Calculations on Ga₄P₃Bi (space group I-42m, no. 121) with DFT-HSE06 yield a heat of formation of -0.32 eV/atom. Calculations on Cs₂LiVI₆ (space group P-3m1, no. 164) (uniaxial strain ε = +3% along [0001]) with WC yield a density of states within about 0.2 eV of the Fermi energy of 0.711 states/eV per atom, a spin polarization near EF of 100 % and a max. atomic spin moment ms of 1.883 μB. Calculations on Hf₆Co₄Si₃Ge₃ (space group Amm2, no. 38) with r²SCAN+rVV10 yield a density of states within about 0.4 eV of the Fermi energy of 0.679 states/eV per atom. Calculations on NbW₃S₇Te (space group P3m1, no. 156) with GFN1-xTB (tight binding) yield an elastic tensor component C33 of 110.6 GPa, an elastic tensor component C44 of 4.12 GPa and a VRH Poisson's ratio of 0.319. With DFT-PBEsol, we obtain for CoNiCu (space group P3m1, no. 156) (P = 4 GPa) an a-axis lattice constant of 2.448 angstrom, a cell length c of 6.061 angstrom, a density of 9.568 g/cc, an avg. NN distance rNN of 2.421 angstrom, a smallest first-neighbour distance of cobalt of 2.408 angstrom and a longest Co–X distance (X = first-shell neighbor) of 2.498 angstrom. With SevenNet-0 (machine-learned potential), we obtain for MnAu₃In (space group P2₁/m, no. 11) a minimum optical phonon frequency ω_min at the Γ point (imaginary modes negative) of 31.80 cm⁻¹. Calculations on C₅H₅ClIAs (space group P2₁/m, no. 11) with r²SCAN+D3(BJ) yield a smallest first-neighbour distance of iodine of 1.630 angstrom and a longest I–X distance (X = first-shell neighbor) of 1.630 angstrom. With DFT-HSE06, we obtain for MnNi₂Al₃ (space group P4/mmm, no. 123) (remark: doubtful: the cell isn't fully relaxed) a heat of formation of -0.53 eV/atom. With MGGAC, we obtain for Li₃BiO₄ (space group I-43m, no. 217) an E_onset (α = 10 μm⁻¹) of 2.921 eV, a spectral reflectance at 589 nm of 13.19 %, an index of refraction at 589 nm of 2.140, an imaginary part of the refractive index at 589 nm of 0.000, an index of refraction at 193 nm of 2.011 and an imaginary part of the refractive index at 193 nm of 0.221. With DFT-PBEsol, we obtain for MgAlBr₆ (space group Fm-3m, no. 225) a volume per atom of 33.3 A^3/atom. Calculations on MgTi2Pt4Zn (space group R-3m) with DFT-PBEsol yield a density of states within about 0.2 eV of the Fermi energy of 0.702 states/eV per atom. Experimentally, TiB2 (P6/mmm) has a density of 4.5 g/cm³ (whisker). With DFT-r2SCAN, we obtain for TiB₂ (space group R-3m, no. 166) a density of 4.111 g/cc, an avg. NN distance rNN of 1.921 angstrom, an a-axis lattice constant of 3.022 angstrom, a cell length c of 21.30 angstrom and a mean distance between the titanium site and the 10 closest atoms of 2.371 angstrom. Calculations on RhCo₃Ni (space group Imm2, no. 44) with DFT-r2SCAN (remark: doubtful: it includes the strain energy of another functional's geometry) yield a heat of formation of 0.06 eV/atom. Calculations on Pt₅Ag (space group P-62m, no. 189) with SevenNet-l3i5 (machine-learned potential) yield a volume per atom of 16.5 A^3/atom. Measurements on unstrained GeO2 (P42/mnm) find a volume of 9.26 Å³/atom (diffraction). Calculations on cristobalite-type GeO₂ (space group P4₁2₁2, no. 92) (biaxial ε∥ = +1.6%, (100) plane) with MACE-MPA-0+D3(BJ) (machine-learned potential) yield a volume per atom of 15.3 A^3/atom. Calculations on SrCaZr₃O₈ (space group Cm, no. 8) with DFT-HSE06 yield a heat of formation of -3.42 eV/atom. With DFT-PBEsol, we obtain for SrMoO₃ (space group Imma, no. 74) (biaxial ε∥ = +0.8%, (001) plane) a density of states within about 0.4 eV of the Fermi energy of 0.369 states/eV per atom, an E_strain of 1.496 meV/atom and an average in-plane stress (tensile positive) of 2.414 GPa. Calculations on PbCuSeF (space group P4/nmm, no. 129) with DFT (LDA) yield a volume per atom of 17.2 A^3/atom. With PET-OMat-S (machine-learned potential), we obtain for MnCu₃Fe₆Al₆ (space group C2, no. 5) (biaxial ε∥ = +1%, (010) plane) a volume per atom of 12.3 A^3/atom. Calculations on Sb₂Ga₂SSe₅ (space group P-3m1, no. 164) (uniaxial strain ε = +0.5% along [11-20]) with r²SCAN+D3(BJ) yield an a-axis lattice constant of 3.812 angstrom, a cell length c of 18.80 angstrom, a density of 5.665 g/cc, an avg. NN distance rNN of 2.665 angstrom, a smallest first-neighbour distance of antimony of 2.739 angstrom and a longest Sb–X distance (X = first-shell neighbor) of 2.867 angstrom. Calculations on Ti2Co3Ga (space group R-3m) with BEEF-vdW (remark: doubtful: it includes the strain energy of another functional's geometry) yield a heat of formation of -0.31 eV/atom. With WC, we obtain for Ag₂Al (space group Cmmm, no. 65) (uniaxial strain ε = +1% along [010]) a density of states within about 0.2 eV of the Fermi energy of 0.256 states/eV per atom. With DFT-HSE06, we obtain for ZrTa2Se4Te2 (space group P3m1) a calculated bandgap energy of 0.00 eV. Calculations on MgB₂SiN₄ (space group I-42m, no. 121) with SevenNet-0 (machine-learned potential) yield a minimum optical phonon frequency ω_min at the Γ point (imaginary modes negative) of 317.1 cm⁻¹.